Computed values

Task: estimate the PET-OMAD-S (machine-learned potential) result for a CaLaZnIn(1 1 0) slab (space group F-43m, #216) (5.3-Å-thick slab).
Answer: surface energy per unit area 0.65 J/m2

Task: estimate the r2SCAN meta-GGA result for a substitutional Cd impurity at the Ni site (Cd_Ni) in Ba3NiO4 (space group R-3c, #167) (1 of 4 replaced).
Answer: cell parameter a 7.914 angstrom, unit cell dimension c 16.59 angstrom, avg. dopant–NN distance (3 neighbors) 2.068 angstrom and change in average atomic volume 1.733 %

Q: What does GGA-PBEsol give for K substituting for Ba in Ba2Pt8As (space group Cm) (1 in 6)?
A: The substitutional energy is 2.45 eV.

Q: What does SevenNet-0 (machine-learned potential) give for a substitutional Co impurity at the Ni site (Co_Ni) in ZrNiB4 (space group Cmmm, #65) (1 of 4 replaced)?
A: The substitutional energy is -0.46 eV.

Q: What does HSE06 hybrid DFT give for Zn5Cd3Hg2Se2Te8 (space group Pm) (remark: doubtful: it includes the strain energy of another functional's geometry)?
A: The enthalpy of mixing ΔH_mix from the R3m end members Cd4HgSeTe4 and Zn4HgSeTe4 is 3.014 meV per atom.

Task: estimate the HSE06 hybrid DFT result for an In4AlN2As3(11-20) slab (space group R3m, #160) (3.9-Å-thick slab).
Answer: valence band maximum below the vacuum level 5.72 eV

Task: estimate the r2SCAN meta-GGA result for Mg substituting for Ag in La4Pt3Ag (space group Pmm2) (1 in 4).
Answer: N(E) within ~0.4 eV of EF 0.784 states/eV per atom

Task: estimate the DFT-LDA result for TlSe-type InGaSe2.
Answer: N(E) within ~0.2 eV of EF 0.102 states/eV per atom

Task: estimate the evGW0@r2SCAN result for K3NaH4S4 (space group P1, #1).
Answer: calculated energy band gap 6.05 eV

Task: estimate the r2SCAN meta-GGA result for an YAu2Ga2(1 0 0) slab (space group I4/mmm, #139) (6.0-Å-thick slab).
Answer: E_vac − EF 4.01 eV

Task: estimate the HSE06 hybrid DFT result for a neutral O vacancy (next to 2 Si) in SnGeSi2O8 (space group P2/m) (48-atom cell).
Answer: calculated largest gap near EF 4.221 eV and calculated gap between the highest occupied and lowest unoccupied levels 4.221 eV

Task: estimate the mTASK result for FeVO4 (space group Imma, #74).
Answer: maximum site-projected spin moment 4.232 μB
As measured, FeVO4 (P-1) has an ordered moment of 4.51 μB (for Fe, the largest of three sites, along the ellipse's major axis, at 2 K, by neutron diffraction).